DFT results

Task: estimate the SOGGA result for neutral antisite Zr on the Cu sublattice in ZrRh2Cu in #225 (32-atom cell).
Answer: average DOS within approximately ±0.4 eV of the Fermi level 0.491 states/eV per atom

Q: What does LDA give for Au at the Ni position in Ni4AgIn in #216 (1 in 16) (remark: not the ground state; doubtful: it includes the strain energy of another functional's geometry)?
A: The substitutional energy is 0.39 eV.

Q: What does PET-OMat-S (machine-learned potential) give for a neutral vacancy on the Pb sublattice (site 2 of 4) in Pb4Cd3S5Te2 in #1 (28-atom cell, from the pure elements)?
A: The E_form is 1.55 eV.

Q: What does r²SCAN give for an ordered Ba0.25Sr0.75S(110) slab in #123 (12.2 Å film)?
A: The electron affinity (EA) is 1.77 eV.

Task: estimate the vdW-DF3-opt2 result for a free-standing 2D crystal of Pt3TaTeSe7 in #6 (2 layers).
Answer: average DOS within approximately ±0.2 eV of the Fermi level 0.397 states/eV per atom

Task: estimate the HSE06 result for the (110) surface of Pd3AuZn4 in P4/mmm (10.2 Å film).
Answer: calculated bandgap 0.00 eV

Q: What does r2SCAN+rVV10 give for CuMn2Se4 in Fd-3m?
A: The average DOS within approximately ±0.4 eV of the Fermi level is 0.381 states/eV per atom, the spin polarisation in the vicinity of the Fermi level is 88.15 % and the largest local magnetic moment (spin contribution) is 3.848 Bohr magnetons.

Q: What does r²SCAN give for P at the N position (next to 4 V and 2 W) in V2W2CN3 in #42 (1 in 9)?
A: The lattice constant a is 5.561 Å, the lattice parameter b is 5.730 Å, the lattice constant c is 9.855 Å, the average distance from the dopant site to its 6 nearest neighbors is 2.252 Å and the relative change in mean atomic volume is 3.874 %.

Q: What does HSE12 give for Mn at the Nb position (site 2 of 2) in niobium trisulphide-I (1 in 8)?
A: The calculated largest gap near EF is 0.730 eV, the calculated E_LUMO − E_HOMO is 0.730 eV, the cell spin magnetic moment is 4 Bohr magnetons and the largest local magnetic moment (spin contribution) is 4.110 Bohr magnetons.
When undoped NbS3 (P-1) is measured, the band gap is 1.0 eV (photoconduction edge).

Q: What does vdW-DF3-opt2 give for NaBaBO3 in C2/m?
A: The V/N is 13.4 Å3/atom.
Experiment gives it a volume of 13.51 Å³/atom (diffraction).

Q: What does optB88-vdW give for a neutral vacancy on the O sublattice (6-fold site) in Ba3SrFe2O9 in #164 (45-atom cell) (remark: not the ground state; doubtful: the moment doesn't fit the electron count, so bands are partly filled on this k-mesh)?
A: The calculated largest gap near EF is 0.431 eV and the calculated E_LUMO − E_HOMO is 0.000 eV.

Q: What does r²SCAN give for a neutral vacancy on the Sc sublattice (next to 1 Ga and 5 Te) in Sc5GaTe4 in #87 (30-atom cell, from the pure elements)?
A: The E_form is 1.29 eV.

Task: estimate the optPBE-vdW result for a neutral Zr-on-Cu antisite in ZrCu4Zn in F-43m (24-atom cell).
Answer: average DOS within approximately ±0.4 eV of the Fermi level 0.513 states/eV per atom

Task: estimate the HLE17 result for the (110) surface of BaYNO in Pca21 (10.9 Å film).
Answer: electron affinity (EA) 1.14 eV

Task: estimate the r²SCAN result for Y substituting for Nb in A15 Nb3Sn in Pm-3n (1 in 24).
Answer: lattice constant a 5.336 Å, average distance from the dopant site to its 14 nearest neighbors 3.176 Å and relative change in mean atomic volume 1.796 %

Task: estimate the HSE06 result for a MgZn5Se4Te2(10-10) slab in #157 (6.2 Å film).
Answer: electron affinity (EA) 3.20 eV

Task: estimate the r²SCAN result for a neutral Sn vacancy in ScSnO2 in R-3m (28-atom cell).
Answer: mean outward NN displacement Δr around the defect 0.100 Å and largest displacement of a host atom 0.204 Å

Task: estimate the r²SCAN result for Sc3Ir2Ga3 in #157.
Answer: lattice constant a 7.009 Å and lattice constant c 3.353 Å

Task: estimate the r2SCAN+rVV10 result for a HfTiNiSi2(100) slab in #119 (3.8 Å film).
Answer: electron affinity (EA) 3.39 eV

Task: estimate the HSEsol+SOC result for an Ag5F3Br2(100) slab in #12 (15.4 Å film).
Answer: ionisation energy 6.26 eV

Q: What does r²SCAN give for neutral antisite Bi on the Sb sublattice in Ag4BiSb in #216 (48-atom cell, from the pure elements) (remark: doubtful)?
A: The E_form is -0.32 eV.

Task: estimate the HSE06 result for an AgZnTe2(110) slab in #122 (4.4 Å film) (remark: doubtful: it includes the strain energy of another functional's geometry).
Answer: γ_surf 0.24 J m-2

Q: What does PET-OMat-S (machine-learned potential) give for neutral C at an interstitial site in La2Rh3PtP4 in #21 (30-atom cell, from the pure elements)?
A: The E_form is 2.25 eV.

Task: estimate the PBEsol result for a Ca5MnP4(010) slab in #8 (4.0 Å film) (remark: not the ground state).
Answer: γ_surf 0.74 J m-2